Computed values

Crystal & Symmetry & System & Method & Result & expt. \\
\hline
CsCl-type RhIn & No. 221 & - & r²SCAN & density of states within about 0.2 eV of the Fermi energy 0.521 states/eV per atom; mean carrier speed at the Fermi energy 3.992 10⁵ m/s & - \\
LiHgPO4 & #62 & - & revPBE & electron band mass 0.44 m_0 & - \\
TeCl$_2$ & No. 136 & - & LDA & mean atomic volume 34.1 Å^3/atom & - \\
InGaAl2P4 & R3m & - & HSE06 & calculated electronic band gap 1.95 eV & - \\
intermetallic La$_3$Sn$_7$ & No. 65 & - & GGA-PBE & density of states within about 0.2 eV of the Fermi energy 0.505 states/eV per atom & - \\
rock-salt NaI & - & - & MACE-MPA-0 (machine-learned potential) & mean atomic volume 34.9 Å^3/atom & volume 33.90 Å³/atom (diffraction) \\
indium yttrium aluminum nitride (InYAl$_2$N$_4$) & No. 111 & - & HSE06@PBE & calculated electronic band gap 2.38 eV & - \\
indium aluminum oxide (InAl$_3$O$_6$) & No. 8 & +1.6% (001) biaxial strain & SevenNet-l3i5 (machine-learned potential) & mean atomic volume 10.6 Å^3/atom & - \\
intermetallic FeGa$_2$ & No. 123 & - & RPBE & mean atomic volume 15.6 Å^3/atom & - \\
HgZn$_3$S$_3$Se & No. 156 & - & WC & hole eff. mass (directional harmonic avg.) 0.327 m_0 & - \\
HgGa2S4 & C2 & - & GLLB-SC & calculated electronic band gap 2.92 eV & HgGa2S4 (I-4): band gap 2.84 eV \\
intermetallic Be$_2$TaScGa$_2$ & No. 164 & at 4 GPa & GGA-PBE & mean atomic volume 14.2 Å^3/atom & - \\
intermetallic PtCuAl & No. 156 & at 9 GPa & WC & calculated electronic band gap 0.00 eV & - \\
barium lanthanum silver oxide (Ba$_2$LaAg$_3$O$_6$) & No. 123 & +4.5% (110) biaxial strain & GGA-PBEsol & out-of-plane strain normal to (110) -3.533 % & - \\
Y$_2$Mn$_3$Sb$_3$O$_{14}$ & No. 12 & - & PBE+U & formation enthalpy -2.48 eV/atom & - \\
calcium gallium nitride (CaGaN) & No. 129 & +1.6% (001) biaxial strain & LDA & density of states within about 0.2 eV of the Fermi energy 0.141 states/eV per atom; strain energy per atom 4.340 meV/atom; half-trace of the in-plane stress tensor (compression negative) 2.804 GPa & - \\